We ran BLYP on NaGaSe2 (No. 140) (remark: doubtful: it includes the strain energy of another functional's geometry) and found that its formation energy is -0.86 eV atom⁻¹.

When BaCaSb4 (No. 6) ((100) in-plane biaxial strain of -3%) is calculated with PET-OMAD-S (machine-learned potential), the volume per atom is 29.8 Å³ per atom.

When AuAgZn2 (Fm-3m) (on the lattice of AuCuZn2) is calculated with PBEsol, the density of states within about 0.2 eV of the Fermi energy is 0.230 states/eV per atom and the mean carrier speed at the Fermi energy is 14.43 10⁵ m/s.

When HfNbCN (No. 160) ((0001) in-plane biaxial strain of +3%) is calculated with PET-MAD-S 1.6 (machine-learned potential), the volume per atom is 12.0 Å³ per atom.

We ran PBE on a sheet of BiSb3S6 (remark: doubtful) and found that its VBM depth below vacuum is 6.03 eV.

When Ba2ZrSnO6 (No. 123) (lattice fixed to that of Pb2ZrSnO6) is calculated with PBE, the stiffness matrix element C33 is 313.2 GPa and the stiffness matrix element C44 is 93.22 GPa.

We ran r2SCAN on fcc Ni and found that its density of states within about 0.2 eV of the Fermi energy is 1.272 states/eV per atom, its mean carrier speed at the Fermi energy is 3.452 10⁵ m/s, its spin polarisation in the vicinity of the Fermi level is -77.54 % and its maximum local spin moment is 0.747 μ_B. Experiment gives it an ordered moment of 0.62 μB (for Ni, neutron scattering).

When Cs2NiO2 (No. 139) is calculated with r2SCAN, the magnetization M is 0.40 μB per atom.

We ran PBE+D3(BJ) on GaBP2 (No. 156) ((0001) in-plane biaxial strain of +1.6%) and found that its theoretical lowest direct bandgap is 0.793 eV.

We ran HSE06@PBE on Al3PAs2 (No. 119) (uniaxially strained by +0.75% along [100]) and found that its theoretical lowest direct bandgap is 2.461 eV.

When AlGa3N3As (No. 8) is calculated with r2SCAN, the formation energy is -0.49 eV atom⁻¹.

We ran PBEsol on MgZn3O4 (No. 156) ((0001) in-plane biaxial strain of +2%) and found that its E(ε) − E(0) is 5.842 meV atom⁻¹ and its mean in-plane stress σ∥ (positive = tensile) is 3.934 GPa.

We ran PBEsol on NbMoAl10 (No. 148) and found that its theoretical bandgap is 0.00 eV.

We ran r²SCAN+D3(BJ) on W4S5Se3 (Pm) (+1% biaxial strain in the (001) plane) and found that its lattice parameter along the a axis is 5.623 Å, its cell parameter along the b axis is 3.249 Å, its unit-cell parameter c is 12.67 Å, its density is 8.128 g/cc, its average nearest-neighbor distance is 2.441 Å and its minimum distance from Se to its nearest neighbors is 2.528 Å.

When ScCu2AlO4 (No. 164) is calculated with MACE-MPA-0 (machine-learned potential), the stiffness matrix element C44 is 25.59 GPa, the Poisson's ratio νH in the Hill approximation is 0.337, the polycrystalline longitudinal sound velocity is 6.587 km s⁻¹, the polycrystalline transverse sound velocity is 3.263 km s⁻¹ and the Debye temperature (elastic) is 479.6 K.

We ran HSE06 on rutile MgF2 (No. 136) (uniaxially strained by +1.6% along [110]) and found that its theoretical lowest direct bandgap is 9.092 eV. Experimentally, unstrained MgF2 (P42/mnm) has a band gap of 12.4 eV (reflectance).

We ran HSE06@PBE on HgZn5Se6 (No. 6) (ε_biax = +2% in the (001) plane, all other strains zero) and found that its theoretical lowest direct bandgap is 1.489 eV.

We ran MACE-MPA-0+D3(BJ) (machine-learned potential) on InSbSe3 (No. 160) and found that its stiffness matrix element C44 is 11.79 GPa and its Poisson's ratio νH in the Hill approximation is 0.337.

When In4GaP2As3 (No. 160) ((11-20) in-plane biaxial strain of +1%) is calculated with PBEsol, the volume per atom is 26.3 Å³ per atom.

When a sheet of As4P3I3 (+2% biaxial strain in its plane) is calculated with HSE06@PBE (remark: doubtful), the VBM depth below vacuum is 5.63 eV.

When AlAs (Pa-3) is calculated with PBEsol, the average electron effective mass is 0.04 mₑ. In the lab, AlAs (F-43m) shows an electron mass of 0.71 m_e (density-of-states, X minimum).

We ran HSE06@PBE on Zr3SiO8 (No. 10) and found that its theoretical bandgap is 4.65 eV.

When 15R-SiC (No. 160) ((0001) in-plane biaxial strain of +1%) is calculated with PET-OMat-S (machine-learned potential), the E(ε) − E(0) is 3.677 meV atom⁻¹ and the mean in-plane stress σ∥ (positive = tensile) is 5.495 GPa.

We ran HSE06@PBE on Mg2N2O7 (No. 12) and found that its theoretical bandgap is 1.78 eV.